First-principles data

We ran r²SCAN on rhombohedral Cu2CsSi in R-3m and found that its computed VBM–CBM gap is 0.00 eV.

When epsilon-HfH2 in I4/mmm is calculated with PBEsol, harmonic, the lowest non-acoustic phonon frequency at Γ using the PBEsol functional (negative values denote imaginary modes) is 1078 1/cm, the highest Γ-point phonon frequency without LO-TO splitting (PBEsol) is 1376 1/cm, the PBEsol-calculated frequency of the lowest-lying cell-doubling phonon (negative for an unstable mode) is 86 1/cm, the largest imaginary phonon frequency from PBEsol (shown as negative, 0 if none) is 0 1/cm, the maximum lattice vibrational frequency at the PBEsol level is 1382 1/cm and the average phonon wavenumber in GGA-PBEsol is 860 1/cm.

When orthorhombic Al2SrSe4 in Cccm is calculated with G₀W₀@r²SCAN, the computed G0W0 band gap used for the scissor correction of the spectrum is 4.73 eV and the bandgap calculated with G0W0 is 4.73 eV.

When cubic ZnCa2H6 in Fm-3m (gap: own, wavelength: 589, thickness: 500) is calculated with r²SCAN, the computed Kane energy at the minimum direct band gap is 0.00 eV.

We ran r²SCAN on orthorhombic ThPo2 in Pnma and found that its average volume per atom is 34.8 Å³ per atom.

When tetragonal Zn2BaS3 in P-4m2 is calculated with r²SCAN, the shear modulus G is 29.2 GPa and the Young's modulus is 76.3 GPa.

We ran r²SCAN, of the electrons alone, at long wavelengths on cubic NbLi3S4 in P-43m and found that its refractive index is 1.720 and its birefringence magnitude is 0.000.

When tetragonal SnO is calculated with vdW-DF-cx, the average volume per atom is 17.2 Å³ per atom. When SnO (P4/nmm) is measured, the volume is 17.46 Å³/atom (diffraction).

We ran r²SCAN+rVV10 on NiAs-type IrTe and found that its formation energy per atom is 0.07 eV/atom.

We ran r²SCAN on orthorhombic Cu8P in Cmcm and found that its ρ is 8.59 g/cm3, its cohesion energy is 3.82 eV/atom and its density of states at the Fermi energy is 0.281 per eV per atom.

When cubic BiRhTh in F-43m is calculated with r²SCAN, the net magnetization is 0.00 μB/atom.

When rhombohedral Y2O2IBr in R3m (temperature: 300) is calculated with r²SCAN+rVV10, the largest principal value of the lattice thermal conductivity tensor at room temperature from r²SCAN with van der Waals interactions is 12.7 W/(m·K), the κ_L (avg., isotopically pure, 300 K, r2SCAN-BTE) is 8.88 W/(m·K), the Γ_4ph/Γ_total of heat-carrying phonons at room temperature (r2SCAN, BTE) is 4 % and the r2SCAN BTE mean free path Λ_50 at 50% thermal conductivity accumulation at room temperature is 67.8 nm.